{"compound": "MgSnCS", "space_group": "R3m", "method": "DFT-LDA", "calculated band gap Eg [eV]": 0.0}
{"compound": "monoclinic Ga₂O₃", "method": "PBE0@PBE", "calculated band gap Eg [eV]": 4.7, "observed": "band gap = 4.6 eV (β)"}
{"compound": "1T-PtSe2", "space_group": "P-3m1", "system": "sheet, 1 layer", "method": "rev-vdW-DF2", "calculated band gap Eg [eV]": 1.3, "observed": "PtSe2 (P-3m1): band gap = 0.2 eV (film, 4 layers, 77 K, scanning tunnelling spectroscopy)"}
{"compound": "SnSiO4", "space_group": "Pmn21", "system": "(100) surface, 6.0 Å film", "method": "HSE06+D3(BJ)", "remark": "doubtful: the cells may differ in a second way, such as a distortion that only some of them made, so their differences needn't come from the stated change", "calculated band gap Eg [eV]": 2.8}
{"compound": "ZnSn₃O₄", "space_group": "Pmm2, No. 25", "system": "isolated sheet, 2L", "method": "HSEsol", "calculated band gap Eg [eV]": 1.7}
{"compound": "VTiO₄", "space_group": "Cmmm, No. 65", "method": "WC", "calculated band gap Eg [eV]": 0.0}
{"compound": "Ga2SbP", "space_group": "P-4m2", "method": "revPBE+D3(BJ)", "remark": "doubtful: so small a gap may close between the k-points", "calculated band gap Eg [eV]": 0.1}
{"compound": "GaIn₂ScO₆", "space_group": "R3, No. 146", "method": "WC", "calculated band gap Eg [eV]": 2.2}
{"compound": "GaAlIn₃Y₃N₈", "space_group": "Cm, No. 8", "method": "revPBE", "calculated band gap Eg [eV]": 1.2}
{"compound": "Hf₅C₂N₃", "space_group": "I4/mmm, No. 139", "method": "DFT (PBE)", "calculated band gap Eg [eV]": 0.0}
{"compound": "HfPI", "space_group": "P3m1, No. 156", "method": "HSEsol", "calculated band gap Eg [eV]": 2.2}
{"compound": "PtHf₄S₈Se₂", "space_group": "Cm, No. 8", "system": "isolated sheet, 1L", "method": "HSE06@PBE", "calculated band gap Eg [eV]": 1.6}
{"compound": "2H graphite (C)", "system": "isolated sheet, 1L", "method": "HSEsol", "calculated band gap Eg [eV]": 0.0, "observed": "C (P63/mmc): band gap = 0.0 eV (film, 1 layer, electrical transport in field-effect transistors)"}
{"compound": "WSSe", "space_group": "P-3m1", "system": "sheet, 4 layers", "method": "PBE+D3(BJ)", "calculated band gap Eg [eV]": 0.8, "observed": "WSSe (P3m1): optical gap = 1.84 eV (film, 1 layer, photoluminescence band centre)"}
{"compound": "AlGaN₂", "system": "(100)-cut slab, ~10 Å slab cut parallel to {11-20} of the hexagonal parent structure, with Sb occupying the outermost Al sites", "method": "TPSS", "calculated band gap Eg [eV]": 2.3}
{"compound": "BiSbTe₃", "space_group": "R3m, No. 160", "system": "isolated sheet, 2L", "method": "PBE+D3(BJ)", "calculated band gap Eg [eV]": 0.4}
{"compound": "chalcopyrite InAgTe₂", "system": "(110) face, 9.1 Å thin film", "method": "HSE06@PBE", "calculated band gap Eg [eV]": 1.8, "observed": "bulk InAgTe2 (I-42d): band gap = 0.96 eV"}
{"compound": "zinc-blende SnC", "space_group": "F-43m", "method": "DFT-LDA", "calculated band gap Eg [eV]": 0.8}
{"compound": "Ti₂ZrHfO₈", "space_group": "P2, No. 3", "method": "AM05", "calculated band gap Eg [eV]": 2.8}
{"compound": "SnCaO₂", "space_group": "P4mm, No. 99", "method": "DFT-LDA", "calculated band gap Eg [eV]": 1.4}
{"compound": "CdNa", "space_group": "Pmmn, No. 59", "system": "(010) face, 5.2 Å thin film", "method": "DFT-LDA", "calculated band gap Eg [eV]": 0.0}
{"compound": "PtCoSi₂", "space_group": "P2₁, No. 4", "system": "(001) face, 9.6 Å thin film", "method": "DFT (PBE)", "calculated band gap Eg [eV]": 0.0}
{"compound": "Si2N2O", "space_group": "Cmc21", "method": "DFT-LDA", "calculated band gap Eg [eV]": 4.8}
{"compound": "Ga₄InAlAs₆", "space_group": "Cm, No. 8", "method": "PBE0", "calculated band gap Eg [eV]": 2.0}